formula  space group  method  result  measured
monoclinic C6H6Br2Cl2CuN4  P21/c, no. 14  r2SCAN+rVV10  shortest N–H bond length 1.02 Å; shortest C–H bond length 1.08 Å; shortest C–N bond length 1.34 Å; shortest C–C bond length 1.38 Å; shortest C–Br bond length 1.87 Å; shortest Cu–N bond length 1.97 Å  -
Cs2AgAt5  Fmmm  r2SCAN+rVV10  Cs 5p PDOS per atom integrated over occupied states 6.0; occupied Cs 5p band center relative to the valence band maximum -8.28 eV; Ag 4d PDOS per atom integrated over occupied states 9.8; occupied Ag 4d band center relative to the valence band maximum -3.44 eV; At 6p PDOS per atom integrated over occupied states 5.4; occupied At 6p band center relative to the valence band maximum -1.71 eV  -
monoclinic K3NpBr6  P21/c, no. 14  r2SCAN+rVV10  volume 35.6 Å³ per atom  -
C32H36N8O2Tl2  P-1  r2SCAN+rVV10  me* (DOS) 6.3 m₀; CB effective density of states at 300 K 4e+20 cm⁻³; CB1–CB2 separation 0.00 eV; mh 23 m₀; density-of-states mass md* for holes 17 m₀; Nv at 300 K 1.7e+21 cm⁻³  -
hexagonal LaCuGa  P-6m2, no. 187  r2SCAN  average QTAIM charge of La 1.44 e; average QTAIM charge of Cu -0.66 e; average QTAIM charge of Ga -0.78 e  -
tetragonal ScMgIn2  P4/mmm, no. 123  r2SCAN  shortest Mg–In bond length 3.12 Å; shortest Sc–In bond length 3.12 Å  -
trigonal Ra3In2MoO9  P-3m1, no. 164  r2SCAN  volume 14.9 Å³ per atom  -
tetragonal Ti4PdSi  P4/mcc, no. 124  r2SCAN  Ti 3d PDOS per atom integrated over occupied states 2.9; Ti 3d-band center vs. EF (occupied states) -1.31 eV; Pd 4d PDOS per atom integrated over occupied states 9.2; Pd 4d-band center vs. EF (occupied states) -4.19 eV; Si 3p PDOS per atom integrated over occupied states 3.2; Si 3p-band center vs. EF (occupied states) -3.39 eV  -
monoclinic La2Ru2Si2C  C2/m, no. 12  r2SCAN  bulk resistivity times mean free path along the axis where the product is largest 43.9 ×10⁻¹⁶ Ω m²  -
orthorhombic Mg14AlSb  Amm2, no. 38  r2SCAN  interband contribution to ε2 at 0.5 eV 208; interband contribution to ε2 at 0.75 eV 125; interband contribution to ε2 at 1 eV 85; interband contribution to ε2 at 1.25 eV 47; interband contribution to ε2 at 1.5 eV 28; interband contribution to ε2 at 2 eV 14  -
monoclinic MgSb2Te4  C2/m, no. 12  r2SCAN+rVV10  B0 36 GPa  -
C3H10N2O3  P21/c  r2SCAN+rVV10  C 2p PDOS per atom integrated over occupied states 2.5; occupied C 2p band center relative to the valence band maximum -5.12 eV; H 1s PDOS per atom integrated over occupied states 0.5; occupied H 1s band center relative to the valence band maximum -5.98 eV; O 2p PDOS per atom integrated over occupied states 4.9; occupied O 2p band center relative to the valence band maximum -2.78 eV  -
triclinic CsPuHCl6  P1, no. 1  r2SCAN+U  computed Eg^dir 1.68 eV; computed Eg (with SOC) 1.69 eV  -
BaPdTe  I41md  r2SCAN  Eg (r2SCAN, no SOC) 0.61 eV  -
Ba3CrO6  Cmc21  r2SCAN  elastic tensor component C44 12.6 GPa; elastic tensor component C55 15.8 GPa; elastic tensor component C66 14.0 GPa  -
Sr2Au3Sn6  P-62m  r2SCAN  elastic tensor component C11 86.7 GPa; elastic tensor component C12 51.4 GPa; elastic tensor component C13 41.8 GPa; elastic tensor component C33 90.4 GPa; elastic tensor component C44 11.3 GPa  -
tetragonal Y2InSn2  P4/mbm, no. 127  r2SCAN  volume-normalized absorption cross section of a small nanosphere in water (400–700 nm) 13 μm²/μm³; volume-normalized absorption cross section of a small nanosphere in water (700–1350 nm) 4.9 μm²/μm³  -
tetragonal Zr6MnCu  I4/mmm, no. 139  r2SCAN  lightness in the CIE L*a*b* color space 81; color coordinate a* 2; CIELAB b* (+ yellow, − blue) 3; CIELAB chroma 4  -
monoclinic FeNiSb4  P2/m, no. 10  r2SCAN  bulk resistivity times mean free path along the axis where the product is largest 104 ×10⁻¹⁶ Ω m²  -
tetragonal Fe8Ge  I4/mmm, no. 139  r2SCAN  shortest Fe–Fe bond length 2.45 Å; shortest Fe–Ge bond length 2.46 Å  -
monoclinic Na3Co2MnO6  C2/m, no. 12  r2SCAN+U  me* (DOS) 6.1 m₀; CB effective density of states at 300 K 3.8e+20 cm⁻³; energy distance to the next-lowest conduction band with the same spin orientation 0.29 eV; mh 16 m₀; density-of-states mass md* for holes 16 m₀; Nv at 300 K 1.6e+21 cm⁻³  -
monoclinic K2CeCl8  C2/m, no. 12  r2SCAN+rVV10 shifted to the HSE06 gap  index of refraction for b-polarized light (589 nm) 1.68; refractive index n at 23° from [100] (λ = 589 nm) 1.69; RI at 589 nm (48° from the c axis) 1.95  -
monoclinic C10H8N2O2  Pc, no. 7  r2SCAN+rVV10  volume 9.0 Å³ per atom  volume 9.66 Å³/atom (296 K, diffraction)
hexagonal dicobalt arsenide  P-62m, no. 189  r2SCAN  mean Bader atomic volume of cobalt 10.7 Å^3; mean Bader atomic volume of arsenic 14.9 Å^3  -